Calculated properties

According to PBEsol, Sn2TaV [Imm2] has an electronic density of states near the Fermi level (within about 0.4 eV) of 0.684 states/eV per atom, a G_H of 70.93 GPa, a Young's modulus (Voigt–Reuss–Hill average) of 179.3 GPa, a highest Gamma-point phonon wavenumber of the calculated cell of 279.8 1/cm, a VSn–TaSn mixing energy (P6/mmm endmembers as reference) of 22.46 meV/atom and a Poisson's ratio (Hill) of 0.264.
At the MS0 level, Ca2CsRbSb2 [P4mm] shows a calculated minimum direct energy gap of 2.091 eV.
According to MN15, SeTe2 [R3m] (at 1 GPa) has a calculated energy gap of 1.71 eV.
According to r²SCAN, Mg3N3Ta [Cmcm] (remark: doubtful: the gap is so narrow that the bands may be crossed or inverted) has a calculated energy gap of 0.06 eV.
At the LDA level, I4LiNa2Tl [Cmmm] (+0.5% biaxial strain in the (010) plane) shows a cell volume per atom of 31.3 Å3/atom.
According to RPA@r2SCAN, FInSe [P63mc] has an E_form of -1.43 eV per atom.
According to HSE06, CaSc2Te3 [P-3m1] (remark: without LO-TO splitting) has a highest Γ-point phonon frequency of 216 1/cm.
At the PBEsol level, ZnSnF6 (zinc hexafluorostannate) [R-3] (+3% biaxial strain in the (0001) plane) shows a strain-induced change in total energy of 1.726 meV/atom and an average in-plane stress (σ_xx + σ_yy)/2 (tensile > 0) of 0.668 GPa.
At the LDA level, Cd4PbSe3Te2 [Cm] shows a hole conductivity effective mass (directional harmonic mean) of 1.034 mₑ.
According to r²SCAN, CuGaO2 (copper gallium oxide) [C2/m] has a cell length a of 5.153 Å, a unit-cell edge length b of 2.973 Å, a unit-cell parameter c of 5.984 Å, a calculated density of 6.252 g/cm^3, a mean nearest-neighbour (NN) spacing of 1.890 Å and an average distance from Cu to its 2 nearest neighbors of 1.856 Å. As measured, CuGaO2 (R-3m) has a density of 6.034 g/cm³ (X-ray).
At the r²SCAN level, 8H-SiC [P63mc] (at 4 GPa) shows a cell volume per atom of 10.2 Å3/atom. In the lab, SiC (8-layer polytype, P63mc) at ambient pressure shows a volume of 10.34 Å³/atom (diffraction).
According to MACE-MPA-0+D3(BJ) (machine-learned potential), MgTe (magnesium telluride) [F-43m] (+2.4% biaxial strain in the (001) plane) has a strain-induced change in total energy of 3.413 meV/atom and an average in-plane stress (σ_xx + σ_yy)/2 (tensile > 0) of 0.665 GPa.